Compound; Space group; System; Theory; Remark; Result; expt.
C4H4N6S5; P21/c; -; MS-B86bl; -; average electron effective mass 3.71 m_e; -
CuMn3Ag2; Pm; -; GGA-PBEsol; -; formation enthalpy 0.3 eV per atom; -
Ga3Al3N4Sb2; P3m1; -; GGA-PBEsol; -; formation enthalpy -0.6 eV per atom; -
D019 Ti3In; -; -0.5% biaxial strain in the (0001) plane; PET-OMat-S (machine-learned potential); -; "elastic strain energy 0.482 meV atom⁻¹; ⟨σ∥⟩ (tension positive) -0.766 GPa"; -
MgYIr4; F-43m; -; GGA-PBEsol; -; calculated bandgap 0.0 eV; -
C1 N3 Nb3 Ti1; #156; -0.8% biaxial strain in the (0001) plane; HSE; -; calculated bandgap 0.0 eV; -
NbGe2 (niobium digermanide); #139; +0.75% biaxial strain in the (001) plane; r²SCAN; -; "DOS near EF (about ±0.2 eV) 0.300 states/eV per atom; mean Fermi speed 7.321 10⁵ m/s; elastic strain energy 1.895 meV atom⁻¹; ⟨σ∥⟩ (tension positive) 2.417 GPa"; -
C10H24Cu2N4O8; P-1; at 2 GPa; LDA; "not the ground state; doubtful"; hole effective mass (harmonic mean over directions) 2.166 m_e; -
Fe3 Mn13; #38; -2.4% biaxial strain in the (100) plane; GGA-PBEsol; doubtful; "DOS near EF (about ±0.4 eV) 1.234 states/eV per atom; spin polarization near EF -9.35 %; highest spin moment of any atom 1.299 Bohr magnetons; elastic strain energy 13.04 meV atom⁻¹; ⟨σ∥⟩ (tension positive) -8.623 GPa"; -
Hg1 Te3 Zn2; #9; -; HSE; -; volume per atom 31 Å³/atom; -
Po1 Zr1; #194; -; GGA-PBEsol; -; formation enthalpy -0.3 eV per atom; -
As2 Pt4 Sb2 Zr3; #121; -; r2SCAN+rVV10; -; calculated minimum direct band gap 1.117 eV; -
AuPO2; Pm; -; RPA@r2SCAN; -; formation enthalpy -1.1 eV per atom; -
In3Ga4BSb8; P3m1; -; GGA-PBEsol; -; formation enthalpy 0.1 eV per atom; -
β-vanadium(V) oxide; -; +2% biaxial strain in the (001) plane; rev-vdW-DF2; -; volume per atom 12 Å³/atom; unstrained V2O5 (Pmmn): volume 12.65 Å³/atom (diffraction)
CCl4 (carbon tetrachloride); #121; -; GW (G0W0@HSE06); -; calculated bandgap 8.7 eV; -